Calculated properties

crystal & symmetry & system & theory & remark & result & measured \\
\hline
Mo$_3$Te$_8$W & Imm2 & under biaxial strain of +2% in the (010) plane & r2SCAN+rVV10 & - & hole eff. mass (directional harmonic avg.) 1.161 mₑ; elastic strain energy 9.380 meV atom⁻¹; direction-averaged in-plane stress σ$_{ip}$ (positive for tension) 2.918 GPa & - \\
AlN$_2$Sc & C2/m & uniaxial strain ε = -3% along [001] & DFT-r2SCAN & - & average ε$_∞$ 7.084 & - \\
Rb2SrSnIBr5 & Pmmm & - & DFT-PBEsol & - & V/N 41.3 A^3/atom & - \\
B3 hafnium nitride & - & - & DFT-PBE & - & mass density 10.77 g/cm³; mean distance to the closest neighbouring atom 2.128 angstrom; unit-cell parameter a 4.914 angstrom; minimum Hf–neighbor distance d$_{min}$ 2.128 angstrom & HfN (Fm-3m): density 13.7 g/cm³ \\
full-Heusler AlFe$_2$Nb & - & under biaxial strain of +0.75% in the (001) plane & DFT-PBEsol & - & frequency of the lowest Γ-point optical mode (negative values denote imaginary frequencies) 228.7 1/cm & - \\
BaO$_6$SrZr$_2$ & P4/mmm & - & DFT-r2SCAN & doubtful & hole eff. mass (directional harmonic avg.) 1.286 mₑ & - \\
orthorhombic MnP & Pnma & +1.5% uniaxial strain along [010] & DFT-PBE & - & unit-cell parameter a 5.174 angstrom; unit-cell parameter b 3.202 angstrom; c 5.818 angstrom; mass density 5.921 g/cm³; mean distance to the closest neighbouring atom 2.261 angstrom; shortest P–X distance (X in the first shell) 2.261 angstrom & MnP (Pnma): a = 5.251, b = 3.167, c = 5.91 Å (single crystal, 298 K, single-crystal X-ray diffraction, on the paper's own axes); unstrained MnP (Pnma): density 5.71 g/cm³ \\
ScAlO3 & C2/m & - & DFT-PBEsol & - & m$_e$* 1.32 mₑ & - \\